| Crystal | Space group | experiment | Functional | Result |
|---|---|---|---|---|
| stishovite (SiO2) | P42/mnm | volume = 7.77 Å³/atom (300 K, diffraction) | r²SCAN | mean atomic volume 7.8 Å3/atom |
| Pt5PbBi | I4/mmm | - | LDA | elastic shear modulus 54 GPa; elastic modulus 148 GPa |